First-principles data

With r2SCAN, we obtain for Cu10Si3 (P-43m) an energy of formation of -0.01 eV/atom.

Calculations on ZnSi2PN5 (Cmc2_1) with r2SCAN yield a volume of 10.5 Å³/atom.

Calculations on Mn3Pb2O8 (C2/m) (temperature: 300) with Boltzmann equation in PET-OMat, on a structure that the potential relaxed and DFT didn't yield a mean lattice thermal conductivity at 300 K by the Boltzmann equation in a learned potential of 4.97 W/(m K), a lattice thermal conductivity in its best direction at 300 K by the Boltzmann equation in a learned potential of 7.78 W/(m K), a lattice thermal conductivity in its worst direction at 300 K by the Boltzmann equation in a learned potential of 1.62 W/(m K), a ratio of the best direction's lattice thermal conductivity to the worst's at 300 K by the Boltzmann equation in a learned potential of 4.79, a mean lattice thermal conductivity with one isotope of each element at 300 K by the Boltzmann equation in a learned potential of 4.98 W/(m K) and a mean width of the phonons, as a share of their frequency, at 300 K by the Boltzmann equation in a learned potential of 1.40 %.

Calculations on Mn3Al3Si2N8 (P3m1) with r2SCAN yield an energy of formation of -1.12 eV/atom.

Calculations on Pt2MgBaO6 (P6_3/mcm) with r2SCAN yield a shear modulus of 35 GPa and a Young's modulus of 93 GPa.

Calculations on hexagonal antiperovskite BiBa3N with strained cells' levels (r²SCAN, without spin-orbit coupling) yield a holes' deformation potential of 1.6 eV.

When SnSe (GeS-type orthorhombic (Phase I), Pnma) is measured, the bulk modulus is 39.8 GPa (powder, 300 K, EOS fit to synchrotron XRD P-V data). Calculations on cubic tin(II) selenide (P2_13) with r2SCAN yield a bulk modulus of 20 GPa.

With r2SCAN, we obtain for TaZnCaN3 (Cc) an energy of formation of -1.07 eV/atom.